Simulation summary

Compound	Symmetry	System	Theory	Result	experiment
TaGeSi	Fdd2	+1.5% uniaxial deformation along [100]	DFT-PBEsol	volume 15.3 Å³ per atom	-
LaYGa2O6	R32	at 10 gigapascals	DFT-PBEsol	average electron effective mass 0.53 m_0	-
GaAlN2	P3m1	-0.5% biaxial strain in the (0001) plane	HSE06@PBE	computed minimum direct band gap 3.751 eV	-
rutile magnesium difluoride	-	-	GW (G0W0 from PBE)	computed minimum direct band gap 11.38 eV	band gap 12.4 eV (reflectance)